First-principles data

Formula; Space group; Case; Method; Remark; Result; measured
ZrGeO4; Cmmm; -; MACE-MPA-0 (machine-learned potential); -; bulk modulus 196 GPa; ZrGeO4 (I41/a): bulk modulus = 238 GPa (high-pressure angle-dispersive powder X-ray diffraction)
Ni3HgAlGa; Pmmm; 2 + 2 superlattice; r²SCAN; -; mean distance from Ga to its 8 nearest neighbours 2.470 Å; -
AgCuPd4La4; Pmmm; m/n superlattice, m = 1, n = 1; SOGGA; doubtful: it includes the strain energy of another functional's geometry; energy of formation -0.52 eV per atom; -
BiSbNb2O8; Cm; 2 + 2 superlattice; HSE; -; calculated band gap 3.19 eV; -
Mn2Ca2SbAsH2; P4mm; m/n superlattice, m = 1, n = 1; r²SCAN; "not the ground state; doubtful: it includes the strain energy of another functional's geometry"; energy of formation -0.57 eV per atom; -
CoLaSiP; P4/nmm; -; BLYP; -; "density of states within about 0.4 eV of the Fermi level 0.548 states/eV per atom; spin polarisation near the Fermi level 12.17 %; largest spin moment on one atom 0.379 μB"; -
Hg3Cd3S4Se2; P1; m/n superlattice, m = 1, n = 1; PET-MAD-S 1.6 (machine-learned potential); -; elastic Debye temperature 164.1 K; -
Ir2CaSrO6; C2/m; m/n superlattice, m = 2, n = 2; GGA-PBEsol; doubtful; energy of formation -1.75 eV per atom; -
ScPtPdCd; I-4m2; -; GGA-PBEsol; -; volume 16.7 Å³ per atom; -
CdSiN2; I-42d; -; r²SCAN; -; volume 11.8 Å³ per atom; -
Cu2SnSTe2; Imm2; -; r²SCAN; -; calculated band gap 0.00 eV; -
Li2AuSb; F-43m; -; PET-MAD-S 1.6 (machine-learned potential); -; volume 17.5 Å³ per atom; volume = 16.71 Å³/atom (diffraction)
MgIrRuCoC; Pmmm; 3 + 3 superlattice; HSE03; -; calculated band gap 0.00 eV; -
Sc4Ir2CoNi; R-3m; 2 + 2 superlattice; r²SCAN; -; volume 16.0 Å³ per atom; -
NiPtPdTa; P4/mmm; m/n superlattice, m = 2, n = 2; EAM (force field); doubtful: it relaxed to a cell whose proportions differ from the given one's by over 8%; bulk modulus 209 GPa; -
PdCoHf2; Amm2; -; RPA@r2SCAN; -; energy of formation -0.47 eV per atom; -
CdInBiSe; R3m; -; r²SCAN; -; "density 6.333 g/cm³; mean distance to the nearest neighbour 2.738 Å; lattice constant a 4.590 Å; lattice constant c 22.21 Å; mean distance from Bi to its 4 nearest neighbours 2.858 Å"; -
Ga2InAlAs4; Pc; m/n superlattice, m = 2, n = 2; HSE; -; volume 24.2 Å³ per atom; -
Zr4C3S; Cmmm; -; DFT-LDA; -; density of states within about 0.4 eV of the Fermi level 0.297 states/eV per atom; -
Al2Ru; Pnma; -; HSE12; -; volume 13.7 Å³ per atom; -
Ga2CuNi3TiHf; P3m1; m/n superlattice, m = 1, n = 1; GGA-PBEsol; -; calculated band gap 0.00 eV; -
NiAu2Li2; P4/mmm; m/n superlattice, m = 1, n = 1; GGA-PBEsol; doubtful: the average over energy may be far from the value at the Fermi level itself, and can even change the other way; density of states within about 0.4 eV of the Fermi level 0.565 states/eV per atom; -
Co2TiHfB6; C2/m; m/n superlattice, m = 2, n = 2; GGA-PBEsol; -; density of states within about 0.4 eV of the Fermi level 0.273 states/eV per atom; -
NiFeRh2Zr8; P4212; m/n superlattice, m = 2, n = 2; GGA-PBEsol; -; volume 18.5 Å³ per atom; -